Simulation summary

[DFT (PBE)] thortveitite-type copper pyrophosphate, at the lattice parameters of Mn2P2O7: computed band gap = 0.00 eV
[PBEsol+D3] CdZn3S2Te2 [P-4m2]: computed band gap = 0.71 eV
[PBE0@PBE] LiAsF6 [R-3], +0.8% biaxial strain in the (0001) plane: computed band gap = 9.02 eV
[DFT (PBEsol)] pyrochlore-type lanthanum zirconate, [001] axis strained uniaxially by -0.8%: computed band gap = 3.81 eV
[rev-vdW-DF2] MoSbF [P-6m2, no. 187]: computed band gap = 0.00 eV
[DFT (r2SCAN)] AlMn3Pt4 [Im-3m, no. 229], at the lattice parameters of Ni4Mn3Al: computed band gap = 0.00 eV
[DFT (PBE)] HCrO2 [Pnma]: computed band gap = 1.22 eV [lab value: HCrO2 (phase not stated): optical gap = 3.0 eV (n-type inner layer of passive film on Cr, pH 8.5 buffer, photocurrent spectroscopy)]
[PBE0] NaNbO3 [Amm2]: computed band gap = 4.16 eV [lab value: NaNbO3 (Pbcm): optical gap = 3.5 eV (at an unstated temperature, by electron energy-loss spectroscopy, on a polycrystal)]
[DFT (PBEsol)] BeLiP [P4/nmm, no. 129], at the lattice parameters of LiBeAs: computed band gap = 1.10 eV
[GW (G0W0 from PBE)] wurtzite GaAs [P63mc]: computed band gap = 1.28 eV [lab value: GaAs (phase not stated): band gap = 1.4 eV (n+ layer, rounded value)]
[HSE06@PBE] LuMgKN2 [P-4m2, no. 115], 3 GPa: computed band gap = 2.42 eV
[PBE0@PBE] ordered Ge0.5Si0.5O2 [C2, no. 5], 3 GPa: computed band gap = 7.13 eV